Calculated properties

| compound | symmetry | system | experimental value | functional | remark | result |
|---|---|---|---|---|---|---|
| NiCr2ZrO6 | Pca21 | - | - | r2SCAN+U | - | calculated bandgap energy 2.64 eV |
| Mg₆RuO₈ | Fm-3m | - | - | r2SCAN meta-GGA | - | V/N 10.0 Å3/atom |
| Co₄Sn | I4/m | - | - | r2SCAN meta-GGA | - | K0 159 GPa |
| low-cristobalite AlPO₄ | - | - | - | HSE06 hybrid DFT | - | calculated minimum direct band gap 7.47 eV |
| tetragonal AgInS₂ | - | (110)-oriented surface | - | r2SCAN+rVV10 | - | E_vac − E_VBM 6.10 eV |
| YScZrO₅ | P4mm | - | - | r2SCAN meta-GGA | - | V/N 15.3 Å3/atom |
| K₄Fe₃GaO₈ | P2₁/c | - | - | r2SCAN+U | - | V/N 15.2 Å3/atom |
| Ba₂MnF₇ | P2₁/c | - | - | r2SCAN+U | - | V/N 15.1 Å3/atom |
| Sc2HfN | C2221 | - | - | r2SCAN meta-GGA | the magnetic order is undecided | total magnetic moment per atom 0.38 μ_B/atom |
| InAlSnO5 | Pbam | - | - | r2SCAN+rVV10 | - | calculated bandgap energy 1.94 eV |
| WBeB | Cmcm | - | - | r2SCAN meta-GGA | - | heat of formation -0.12 eV/atom |
| brownmillerite-type Ca₂Al₂O₅ | - | (211)-oriented surface | - | r2SCAN meta-GGA | - | surface energy per unit area 1.60 J/m^2 |
| Zn₃WO₆ | Pa-3 | - | - | r2SCAN meta-GGA | - | total magnetic moment per atom 0.00 μ_B/atom |
| Eu₃Cu₂Se₄ | R-3m | - | - | r2SCAN meta-GGA | - | crystallographic density Dx 6.91 g cm⁻³; E_hull (compound itself excluded from the hull) 63 meV atom⁻¹; cohesive energy (E_coh) 4.29 eV/atom; density of states at the Fermi level 0.12 per eV per atom |
| Sc₂ZrCu | Cmcm | - | - | r2SCAN meta-GGA | - | K0 79 GPa |
| Ga₆B | P-1 | - | - | r2SCAN meta-GGA | - | heat of formation 0.10 eV/atom |
| CdMn₂WO₆ | P-1 | - | - | r2SCAN+U+rVV10 | - | site magnetic moment (max.) 4.12 Bohr magnetons; magnetisation μ0M 0.00 T; ferromagnetic stabilization energy relative to the lowest competing magnetic order -7.8 meV per magnetic atom |
| AlN | R-3m | - | AlN (P63mc): shear modulus = 131 GPa, Young's modulus = 345 GPa (298 K) | r2SCAN meta-GGA | - | modulus of elasticity in shear 81 GPa; Young's modulus (Y) 208 GPa |
| Cu2SnO4 | I41/amd | double counting: following, bands: r2scan, kelvin: 600 | - | r2SCAN+DMFT at 600 K, paramagnetic | - | largest long-time local moment (z component, paramagnetic DMFT) 0.86 Bohr magnetons; maximum root-mean-square z component of the instantaneous local moment in DMFT 0.94 Bohr magnetons |
| Ti₃Ru₂Ir₃Si₂O₂₀ | Cmm2 | - | - | r2SCAN+U | - | K0 271 GPa |
| CrNb₁₂O₉ | I4mm | double counting: following, bands: pbesol, kelvin: 600 | - | PBEsol+DMFT at 600 K, paramagnetic | - | energy gap from paramagnetic DMFT 0.0 eV; largest long-time local moment (z component, paramagnetic DMFT) 2.23 Bohr magnetons; maximum root-mean-square z component of the instantaneous local moment in DMFT 2.91 Bohr magnetons |
| HfMoMn₄Al₂ | P4/mmm | - | - | r2SCAN meta-GGA | - | modulus of elasticity in shear 63 GPa; Young's modulus (Y) 156 GPa |
| RbVP2O7 | P21/c | - | - | r2SCAN+U | the magnetic order is undecided | site magnetic moment (max.) 1.54 Bohr magnetons; magnetisation μ0M 0.15 T |
| Si3N4 | Pmn21 | no spin | Si3N4 (P63/m): volume = 10.39 Å³/atom (150 K, diffraction) | r2SCAN meta-GGA | - | V/N 10.3 Å3/atom |